Computed values

According to DFT (r2SCAN), As1 B2 In3 Sb4 [R3m] has a density of 5.746 g/cm³, a mean distance to the nearest neighbour of 2.452 Å, a lattice constant a of 4.190 Å, a lattice constant c of 52.93 Å and a mean distance from the B site to its 4 nearest neighbours of 2.429 Å. At the DFT-PBEsol level, L10 PtPd shows a density of 16.79 g/cm³, a mean distance to the nearest neighbour of 2.706 Å, a lattice constant a of 3.305 Å, a lattice constant c of 2.730 Å and a mean distance from the Pt site to its 14 nearest neighbours of 2.881 Å. At the DFT (r2SCAN) level, Ca1 I1 Li1 Te1 [R3m] shows a density of 3.123 g/cm³, a mean distance to the nearest neighbour of 2.846 Å, a lattice constant a of 4.886 Å, a lattice constant c of 23.27 Å and a mean distance from the Ca site to its 4 nearest neighbours of 3.029 Å. According to DFT (r2SCAN), Cu1 Rh2 Ti3 [P4/mmm] has a density of 7.848 g/cm³, a mean distance to the nearest neighbour of 2.657 Å, a lattice constant a of 3.063 Å, a lattice constant c of 9.311 Å and a mean distance from the Cu site to its 12 nearest neighbours of 2.785 Å. At the DFT (r2SCAN) level, NiPt2B3 [C2/m] shows a density of 12.52 g/cm³, a mean distance to the nearest neighbour of 1.960 Å, a lattice constant a of 5.121 Å, a lattice constant b of 8.866 Å, a lattice constant c of 5.853 Å and a β of the conventional cell of 106.0 °. At the hybrid DFT (HSE06) level, CsCuGe2 [P42/mmc] shows a density of 2.685 g/cm³, a mean distance to the nearest neighbour of 2.696 Å, a lattice constant a of 6.664 Å, a lattice constant c of 9.517 Å and a mean distance from the Ge site to its first shell of neighbours of 2.147 Å. According to DFT-PBEsol, L-SbOF has a density of 5.035 g/cm³, a mean distance to the nearest neighbour of 1.991 Å, a lattice constant a of 6.065 Å, a lattice constant b of 4.056 Å, a lattice constant c of 8.407 Å and a mean distance from the Sb site to its 7 nearest neighbours of 2.531 Å. As measured, SbOF (Pnma) has a = 8.873, b = 4.099, c = 5.483 Å (diffraction, on the paper's own axes). At the hybrid DFT (HSE06) level, Ba1 Na2 P2 [I4/mmm] shows a density of 3.304 g/cm³, a mean distance to the nearest neighbour of 2.758 Å, a lattice constant a of 4.575 Å, a lattice constant c of 11.78 Å and a mean distance from the Na site to its 4 nearest neighbours of 2.918 Å. At the rVV10 level, NiFeS2 [P-4m2] shows a density of 4.378 g/cm³, a mean distance to the nearest neighbour of 2.236 Å, a lattice constant a of 3.709 Å, a lattice constant c of 4.926 Å and a mean distance from the Fe site to its 4 nearest neighbours of 2.236 Å. According to DFT (r2SCAN), Al3 Pt1 [Pmmn] has a density of 7.398 g/cm³, a mean distance to the nearest neighbour of 2.599 Å, a lattice constant a of 2.868 Å, a lattice constant b of 3.901 Å, a lattice constant c of 11.08 Å and a mean distance from the Pt site to its 12 nearest neighbours of 2.790 Å. At the DFT (r2SCAN) level, Al1 Mg3 Pd4 [I4/mmm] shows a density of 7.143 g/cm³, a mean distance to the nearest neighbour of 2.686 Å, a lattice constant a of 4.383 Å, a lattice constant c of 12.72 Å and a mean distance from the Mg site to its 14 nearest neighbours of 2.896 Å. At the r2SCAN+rVV10 level, Br2 I2 O1 Te1 [C2/m] shows a density of 5.144 g/cm³, a mean distance to the nearest neighbour of 2.513 Å, a lattice constant a of 11.32 Å, a lattice constant b of 4.046 Å, a lattice constant c of 8.378 Å and a β of the conventional cell of 110.4 °. At the DFT-PBEsol level, Ir1 Mn1 Te1 [F4̄3m] shows a density of 10.98 g/cm³, a mean distance to the nearest neighbour of 2.640 Å, a lattice constant a of 6.097 Å and a mean distance from the Ir site to its 8 nearest neighbours of 2.640 Å. According to DFT (r2SCAN), ordered HgS₀.₇₅Se₀.₁₂₅Te₀.₁₂₅ [R3m] has a density of 7.548 g/cm³, a mean distance to the nearest neighbour of 2.593 Å, a lattice constant a of 4.266 Å, a lattice constant c of 83.92 Å and a mean distance from the Hg site to its 4 nearest neighbours of 2.619 Å. According to DFT (r2SCAN), Ag1 Cd2 Ga1 S3 Se1 [Cm] has a density of 4.947 g/cm³, a mean distance to the nearest neighbour of 2.400 Å, a lattice constant a of 8.346 Å, a lattice constant b of 8.317 Å, a lattice constant c of 6.937 Å and a β of the conventional cell of 126.4 °. At the DFT (r2SCAN) level, ordered Ba₀.₅Ca₀.₅Ge₂Se₅ [P1] shows a density of 4.649 g/cm³, a mean distance to the nearest neighbour of 2.461 Å, a lattice constant a of 7.453 Å, a lattice constant b of 7.473 Å, a lattice constant c of 8.969 Å and a mean distance from the Se site to its first shell of neighbours of 2.519 Å. At the DFT (r2SCAN) level, Hf1 Ni1 Ru1 Sc1 [F4̄3m] shows a density of 9.828 g/cm³, a mean distance to the nearest neighbour of 2.760 Å, a lattice constant a of 6.374 Å and a mean distance from the Ni site to its 8 nearest neighbours of 2.760 Å. At the DFT (r2SCAN) level, Ba4Ga4Al3Si [I-42m] shows a density of 4.647 g/cm³, a mean distance to the nearest neighbour of 2.924 Å, a lattice constant a of 6.368 Å, a lattice constant c of 16.52 Å, a mean distance from Al to its 4 nearest neighbours of 2.713 Å and a mean distance from Si to its 4 nearest neighbours of 2.703 Å. According to DFT (r2SCAN), TiN [R3m] has a density of 5.354 g/cm³, a mean distance to the nearest neighbour of 2.092 Å, a lattice constant a of 2.944 Å, a lattice constant c of 15.34 Å and a shortest distance from Ti to another atom of 2.053 Å. Measurements on TiN (Fm-3m) find a density of 5.43 g/cm³ (theoretical density). At the DFT (r2SCAN) level, In1 Na1 O4 Pb1 [I4̄] shows a density of 5.146 g/cm³, a mean distance to the nearest neighbour of 2.093 Å, a lattice constant a of 5.427 Å and a mean distance from the Pb site to its 4 nearest neighbours of 2.071 Å. According to DFT (r2SCAN), Cl6 Hg1 Pb1 [R3̄] has a density of 4.809 g/cm³, a mean distance to the nearest neighbour of 2.582 Å, a lattice constant a of 6.449 Å, a lattice constant c of 17.85 Å and a mean distance from the Pb site to its 6 nearest neighbours of 2.568 Å. At the DFT (r2SCAN) level, zincblende GaSb [F4̄3m] (-1.5% biaxial strain parallel to (110)) shows a density of 5.637 g/cm³, a mean distance to the nearest neighbour of 2.628 Å, a shortest distance from Ga to its first shell of neighbours of 2.628 Å, a longest distance from Ga to its first shell of neighbours of 2.645 Å and a strain normal to the (110) plane of 0.851 %. Experimentally, unstrained GaSb (F-43m) has a density of 5.6137 g/cm³ (single crystal, 298 K). According to hybrid DFT (HSE06), O11 Sc2 Ti4 [C2/m] has a density of 3.817 g/cm³, a mean distance to the nearest neighbour of 1.865 Å, a lattice constant a of 14.96 Å, a lattice constant b of 3.548 Å, a lattice constant c of 9.684 Å and a β of the conventional cell of 129.3 °. At the DFT (r2SCAN) level, ordered SnS₀.₂₅Se₀.₅Te₀.₂₅ [P4/mmm] shows a density of 5.890 g/cm³, a mean distance to the nearest neighbour of 2.949 Å, a lattice constant a of 4.301 Å, a lattice constant c of 12.08 Å and a mean distance from the Sn site to its 6 nearest neighbours of 3.035 Å.